DFT results

[r2SCAN meta-GGA] BaNiIr2 (space group R3m): volume per atom = 22.6 Å^3/atom
[r²SCAN+U+rVV10] orthorhombic perovskite scandium chromite: volume per atom = 9.9 Å^3/atom
[r2SCAN meta-GGA] Al1 Ga1 Mn1 (space group Amm2): volume per atom = 16.3 Å^3/atom
[r²SCAN+U] alpha-Sr2Cu(BO3)2: volume per atom = 12.3 Å^3/atom [experimental value: volume 12.26 Å³/atom (diffraction)]
[r²SCAN+rVV10] Cu1 In3 P2 Te2 (space group P-4m2): volume per atom = 27.6 Å^3/atom
[r2SCAN meta-GGA] aluminium monosulfide (AlS) (space group R3m): volume per atom = 22.7 Å^3/atom
[HSE06 hybrid DFT] Cr1 Fe1 Mg1 O4 (space group Imma): volume per atom = 10.5 Å^3/atom
[r2SCAN meta-GGA] Be4 Nb1 Ru1 (space group F-43m): volume per atom = 10.3 Å^3/atom
[r2SCAN meta-GGA] TbMnGe (space group Pnma): volume per atom = 20.1 Å^3/atom
[r2SCAN meta-GGA] Eu1 Si1 Zn1 (space group P6_3/mmc): volume per atom = 22.0 Å^3/atom [experimental value: volume 23.02 Å³/atom (diffraction)]
[r2SCAN meta-GGA] Al2 In1 P3 (space group Cc): volume per atom = 22.1 Å^3/atom
[r2SCAN meta-GGA] quaternary Heusler VFeCoSi: volume per atom = 11.1 Å^3/atom
[r²SCAN+rVV10] Ta3SiTe6 (space group Pnma): volume per atom = 26.0 Å^3/atom
[r2SCAN meta-GGA] Cd1 Li4 O3 (space group Imm2): volume per atom = 10.5 Å^3/atom
[r2SCAN meta-GGA] S2 Ta2 Te1 (space group P2_1/m): volume per atom = 20.8 Å^3/atom
[r2SCAN meta-GGA] Zr2Ti3Ge4 (space group Pnma): volume per atom = 17.1 Å^3/atom